PET-OMAD-S (machine-learned potential) predicts that rock-salt PbSe (space group Fm-3m) has a Hill-averaged shear modulus G_H of 21.63 GPa, a modulus of elasticity (Hill average) of 56.38 GPa, a C11 of 123.7 GPa, a C12 of 9.79 GPa, a C44 of 9.78 GPa and a maximum zone-centre phonon frequency ω_max of the modelled cell of 74.34 cm^-1. When it is measured, the shear modulus is 26.2 GPa (isotropic average of measured elastic constants), the Young's modulus is 64.8 GPa, the C11 is 124 GPa (cubic), the C12 is 19.7 GPa (rock salt, 77.4 K) and the C44 is 15.9 GPa (rock salt, 298 K).
DFT (PBEsol) gives hexagonal close-packed yttrium (under 2 GPa) a lattice parameter a of 3.534 angstrom, a cell length c of 5.523 angstrom, a density of 4.942 g/cc, an average nearest-neighbour interatomic distance of 3.434 angstrom, a shortest Y–X distance (X in the first shell) of 3.434 angstrom and a first-shell Y bond distance (max.) of 3.534 angstrom. Experimentally, Y (hcp, P63/mmc) at ambient pressure has a = 3.648, c = 5.732 Å. Experimentally, Y (α, hcp, P63/mmc) at ambient pressure has a density of 4.478 g/cm³.
DFT-LDA gives WTa2 (space group P-3m1) a DOS within ~0.2 eV of E_F of 0.899 states/eV per atom and a mean carrier speed at the Fermi energy of 4.998 10⁵ m/s.
DFT (PBE) predicts that Au (space group Fm-3m) has a DOS within ~0.2 eV of E_F of 0.285 states/eV per atom, a mean carrier speed at the Fermi energy of 13.66 10⁵ m/s, a Drude plasma energy ħω_p averaged over directions of 8.821 eV and a directionally averaged resistivity–mean free path product of 8.781 10⁻¹⁶ Ω m². When it is measured, the plasma energy is 8.83 eV (optical constants).
DFT (PBEsol) predicts that tetragonal LaRuC (space group P4/nmm) has a C33 of 51.87 GPa, a C44 of 14.43 GPa, a Drude plasma energy ħω_p averaged over directions of 3.530 eV, a bare in-plane plasma frequency ω_p,ab of 3.493 eV, a Drude ħω_p (c-axis component) of 3.602 eV and a directionally averaged resistivity–mean free path product of 12.57 10⁻¹⁶ Ω m².
DFT (PBEsol) gives AuCu3-type YIn3 (space group Pm-3m) (-4.5% biaxial strain in the (001) plane, other dimensions held) a basal-plane resistivity due to electron-phonon scattering at 300 K of 8.883 uOhm cm, a phonon-induced electrical resistivity in the c direction at 300 K of 10.61 uOhm cm, an electron-phonon coupling constant λ of 0.331 and an electron mean free path at 300 K of 13.30 nm. In experiments on unstrained YIn3 (Pm-3m), the resistivity is 8 μΩ cm (single crystal, 295 K, four-wire resistance).
DFT (PBEsol) gives trigonal AgAl (space group P3̄m1) (remark: without LO-TO splitting) a highest Γ-point phonon frequency of 331 cm^-1.
GW (G0W0@PBE) predicts that cubic perovskite potassium metatantalate has a computed band gap E_g of 3.27 eV. Experiment gives KTaO3 (Pm-3m) a band gap of 3.5 eV (perovskite).
GW (G0W0@LDA) predicts that trigonal InAl₂P₃ (space group P3m1) has a computed min. direct gap of 2.558 eV.
r2SCAN meta-GGA predicts that orthorhombic ZrScN₂ (space group Pmmn) ((2,2) superlattice) has a formation enthalpy of -2.11 eV/atom.
DFT (PBEsol) gives zircon-type YAsO4 (space group I41/amd) a hole effective mass (harmonic mean over directions) of 2.796 m0.
DFT (PBEsol) predicts that cubic NaPb₃ (space group Pm3̄m) has a Hill-averaged Poisson ratio of 0.345, a longitudinal wave velocity of the polycrystalline aggregate of 2.456 km/s, a transverse sound velocity v_t of the polycrystalline aggregate of 1.193 km/s and a θ_D from elastic constants of 130.7 K.
DFT (PBE) predicts that half-Heusler HfPtGe (space group F-43m) has a computed band gap E_g of 1.17 eV.
PBE+U gives 3R-LaCuO₂ an atomic volume of 18.6 A^3/atom. Experiment gives LaCuO2 (R-3m) a volume of 18.10 Å³/atom (diffraction).
r2SCAN meta-GGA gives tetragonal Ga₂AlAs₂Sb (space group I4̄m2) an atomic volume of 24.8 A^3/atom.
DFT (PBEsol) gives hcp hafnium metal (space group P6₃/mmc) a compression modulus of 115 GPa. Experimentally, it has a bulk modulus of 108.5 GPa (polycrystal average from elastic constants).
DFT (PBE) predicts that rhombohedral HfTi₂B₆ (space group R3̄m) has a compression modulus of 249 GPa.
PET-OMAD-S (machine-learned potential) gives body-centered cubic elemental sodium a Hill-averaged shear modulus G_H of 2.15 GPa, a modulus of elasticity (Hill average) of 5.93 GPa, a C11 of 8.31 GPa, a C12 of 7.85 GPa, a C44 of 6.13 GPa and a Hill-averaged Poisson ratio of 0.377. When it is measured, the shear modulus is 2.52 GPa (bcc), the Young's modulus is 3.9 GPa (polycrystal, 295 K, nanoindentation), the C11 is 7.59 GPa (bcc), the C12 is 6.2 GPa (bcc, 298 K), the C44 is 4.2 GPa (cubic, single crystal, 298 K, adiabatic) and the Poisson's ratio is 0.342 (bcc).
PET-OMAD-S (machine-learned potential) predicts that rhombohedral perovskite potassium metaniobate (-0.5% strain applied along the [0001] axis) has an atomic volume of 12.8 A^3/atom. When unstrained KNbO3 (P4mm) is measured, the volume is 12.98 Å³/atom (diffraction).
r2SCAN meta-GGA gives delta′-NbN (space group P63/mmc) (+2% biaxial strain in the (0001) plane, other dimensions held) an electrical resistivity at 300 K of 20.5 uOhm cm. In experiments on unstrained NbN (phase not stated), the resistivity is 60 μΩ cm (293 K).
r2SCAN meta-GGA predicts that orthorhombic W₂NiB₂ (space group Immm) has a DOS within ~0.2 eV of E_F of 0.289 states/eV per atom, a Drude plasma energy ħω_p averaged over directions of 3.514 eV and a directionally averaged resistivity–mean free path product of 17.24 10⁻¹⁶ Ω m².
DFT (PBEsol) predicts that rutile GeO2 (space group P42/mnm) (+4.5% biaxial strain in the (100) plane, other dimensions held) has an average nearest-neighbour interatomic distance of 1.944 angstrom, a shortest O–X distance (X in the first shell) of 1.944 angstrom and a first-shell O bond distance (max.) of 1.978 angstrom.
GW (G0W0@PBE) gives half-Heusler HfNiSn (space group F-43m) a computed band gap E_g of 0.94 eV. As measured, HfNiSn (F-43m) has a band gap of 0.22 eV (half-Heusler, approximate, undoped).
DFT-LDA gives cubic LiHgP (space group F4̄3m) an atomic volume of 18.1 A^3/atom.
PET-OMAD-S (machine-learned potential) gives bromellite (beryllium monoxide) (under 12 GPa) (remark: without LO-TO splitting) a highest Γ-point phonon frequency of 902 cm^-1. As measured, BeO (bromellite, P63mc) at ambient pressure has a highest zone-centre phonon of 1097 cm⁻¹ (Raman).
rev-vdW-DF2 gives rock-salt burnt lime (space group Fm3̄m) an atomic volume of 14.0 A^3/atom. Experimentally, CaO (Fm-3m) has a volume of 13.92 Å³/atom (300 K, diffraction).
DFT (PBE) predicts that cubic trinickel silicide (space group Pm3̄m) (-0.8% strain applied along the [111] axis) has a computed band gap E_g of 0.00 eV. When unstrained Ni3Si (Pm-3m) is measured, the band gap is 0 eV (metallic, no gap).
r2SCAN meta-GGA gives CuIr (space group P4/mmm) a density of 16.20 g/cc, an average nearest-neighbour interatomic distance of 2.639 angstrom, an average nearest-neighbor distance around Ir (CN = 12) of 2.646 angstrom and an average nearest-neighbor distance around Cu (CN = 12) of 2.646 angstrom.
PET-OMAD-S (machine-learned potential) predicts that cubic AlAg₃ (space group Pm3̄m) has an atomic volume of 16.2 A^3/atom.
DFT (PBEsol) predicts that antifluorite dilithium selenide (under 4 GPa) has an atomic volume of 16.2 A^3/atom. Experiment gives Li2Se (Fm-3m) at ambient pressure a volume of 18.05 Å³/atom (diffraction).
r2SCAN meta-GGA predicts that tetragonal Ti₂MoAl₅ (space group P4/mmm) has a C44 of 103.0 GPa and a Hill-averaged Poisson ratio of 0.266.
DFT (PBEsol) gives tetragonal CdHgSe₂ (space group P4̄m2) (remark: without LO-TO splitting) a highest Γ-point phonon frequency of 181 cm^-1.